{"compound": "YScIn2N4", "space_group": "Pmmm", "system": "[001] axis strained by +3%, remaining dimensions unchanged", "method": "DFT-PBEsol", "lowest optical phonon at the zone centre (negative if imaginary) [cm⁻¹]": 74.96}
{"compound": "MoSSe", "space_group": "P63mc", "system": "under biaxial strain of +2.25% in the (0001) plane", "method": "PBE+D3(BJ)", "lowest optical phonon at the zone centre (negative if imaginary) [cm⁻¹]": 30.60, "mean electronic relative permittivity": 14.07}
{"compound": "wurtzite CuCl", "space_group": "P63mc", "system": "ε_[1-100] = +0.8%, uniaxial", "method": "revPBE", "lowest optical phonon at the zone centre (negative if imaginary) [cm⁻¹]": 31.72}
{"compound": "Mo3C2Si", "space_group": "P63/mmc", "method": "SevenNet-l3i5 (machine-learned potential)", "lowest optical phonon at the zone centre (negative if imaginary) [cm⁻¹]": 42.28}
{"compound": "GeO2", "space_group": "C2221", "method": "DFT-PBE", "lowest optical phonon at the zone centre (negative if imaginary) [cm⁻¹]": -64.03}
{"compound": "rock-salt TiN", "system": "+1.8% shear, axes [110] and [001]", "method": "DFT-PBE", "lowest optical phonon at the zone centre (negative if imaginary) [cm⁻¹]": 502.4}
{"compound": "Mg2GeSiN4", "space_group": "Pc", "method": "MACE-MPA-0 (machine-learned potential)", "lowest optical phonon at the zone centre (negative if imaginary) [cm⁻¹]": 163.5}
{"compound": "cubic perovskite PbSnO3", "method": "DFT-PBEsol", "lowest optical phonon at the zone centre (negative if imaginary) [cm⁻¹]": -114.4}
{"compound": "Na2TaNbO6", "space_group": "P4/mmm", "method": "MACE-MPA-0 (machine-learned potential)", "lowest optical phonon at the zone centre (negative if imaginary) [cm⁻¹]": -150.6}
{"compound": "WSeTe", "space_group": "P63mc", "system": "under biaxial strain of -2.25% in the (0001) plane", "method": "PBE+D3(BJ)", "lowest optical phonon at the zone centre (negative if imaginary) [cm⁻¹]": 28.73, "mean electronic relative permittivity": 15.39}
{"compound": "Ag2In2IClBr2", "space_group": "P4mm", "method": "DFT-PBE", "lowest optical phonon at the zone centre (negative if imaginary) [cm⁻¹]": 11.53, "mean electronic relative permittivity": 4.570}
{"compound": "Ba3NBi", "space_group": "Pm-3m", "method": "DFT-PBEsol", "lowest optical phonon at the zone centre (negative if imaginary) [cm⁻¹]": -176.1}
{"compound": "beta-PbF2", "method": "PW91", "lowest optical phonon at the zone centre (negative if imaginary) [cm⁻¹]": 91.56}
{"compound": "4H-SiC", "method": "PET-OMAD-S (machine-learned potential)", "lowest optical phonon at the zone centre (negative if imaginary) [cm⁻¹]": 186.5}
{"compound": "NaAg2AsS4", "space_group": "I-42m", "method": "SevenNet-l3i5 (machine-learned potential)", "lowest optical phonon at the zone centre (negative if imaginary) [cm⁻¹]": 31.82}
{"compound": "H2Hg2SiO5", "space_group": "Imm2", "method": "MACE-MPA-0 (machine-learned potential)", "remark": "doubtful: it relaxed to a cell whose proportions differ from the given one's by over 8%", "lowest optical phonon at the zone centre (negative if imaginary) [cm⁻¹]": -101.5}
{"compound": "SnOSe", "space_group": "P213", "method": "DFT-PBEsol", "lowest optical phonon at the zone centre (negative if imaginary) [cm⁻¹]": 87.42}
{"compound": "B2 RuAl", "space_group": "Pm-3m", "system": "under biaxial strain of +1% in the (111) plane", "method": "CHGNet 0.3.0 (machine-learned potential)", "lowest optical phonon at the zone centre (negative if imaginary) [cm⁻¹]": 151.5}
{"compound": "VPt3", "space_group": "Pm-3m", "method": "DFT-PBE", "lowest optical phonon at the zone centre (negative if imaginary) [cm⁻¹]": 110.3}
{"compound": "GeTiO4", "space_group": "Cmmm", "system": "with the lattice vectors of GeSiO4", "method": "DFT-PBEsol", "lowest optical phonon at the zone centre (negative if imaginary) [cm⁻¹]": -127.1, "mean electronic relative permittivity": 5.583}
{"compound": "CrSi2", "space_group": "P6422", "system": "[0001] axis strained by +2.4%, remaining dimensions unchanged", "method": "DFT-PBEsol", "lowest optical phonon at the zone centre (negative if imaginary) [cm⁻¹]": 202.3}
{"compound": "anatase TiO2", "space_group": "I41/amd", "method": "rigid-ion Morse (force field)", "lowest optical phonon at the zone centre (negative if imaginary) [cm⁻¹]": 258.0}
{"compound": "SrMgCl4", "space_group": "R-3m", "method": "DFT-PBE", "lowest optical phonon at the zone centre (negative if imaginary) [cm⁻¹]": -137.3, "mean electronic relative permittivity": 3.112, "long-wavelength refractive index (mean over directions)": 1.764, "birefringence (extraordinary less ordinary index)": -0.014}
{"compound": "Cd2Hg3Se3Te2", "space_group": "R3m", "method": "Stillinger-Weber (force field)", "lowest optical phonon at the zone centre (negative if imaginary) [cm⁻¹]": 26.52}
{"compound": "Au3NbSe3S", "space_group": "R3m", "method": "DFT-PBE", "lowest optical phonon at the zone centre (negative if imaginary) [cm⁻¹]": 29.65}
{"compound": "LuF3", "space_group": "P-3m1", "method": "DFT-PBEsol", "lowest optical phonon at the zone centre (negative if imaginary) [cm⁻¹]": 128.3, "mean electronic relative permittivity": 2.473, "long-wavelength refractive index (mean over directions)": 1.572, "birefringence (extraordinary less ordinary index)": -0.001, "measured": "LuF3 (Pnma): electronic permittivity 2.367 (along b, 295 K, polarized infrared reflectance), refractive index 1.525 (at 589 nm, only one index listed)"}
{"compound": "HgZnSe2", "space_group": "R3m", "system": "under biaxial strain of +2% in the (0001) plane", "method": "PET-OMat-S (machine-learned potential)", "lowest optical phonon at the zone centre (negative if imaginary) [cm⁻¹]": 32.73}
{"compound": "NaCuSe", "space_group": "P4/nmm", "system": "-2.4% uniaxial strain along [110]", "method": "RPBE", "lowest optical phonon at the zone centre (negative if imaginary) [cm⁻¹]": 57.74}
{"compound": "CuPt-ordered GaAlAs2", "system": "at 0.5 GPa", "method": "GFN1-xTB (tight binding)", "lowest optical phonon at the zone centre (negative if imaginary) [cm⁻¹]": 42.72}
{"compound": "TaNb3As2P2", "space_group": "Pmm2", "method": "DFT-r2SCAN", "lowest optical phonon at the zone centre (negative if imaginary) [cm⁻¹]": 77.41}
{"compound": "Cs2AuCuO2", "space_group": "C2/m", "method": "PBE+U+D4", "lowest optical phonon at the zone centre (negative if imaginary) [cm⁻¹]": 28.37}
{"compound": "Pb2MgMoO6", "space_group": "C2/m", "method": "MACE-MPA-0 (machine-learned potential)", "lowest optical phonon at the zone centre (negative if imaginary) [cm⁻¹]": -31.35}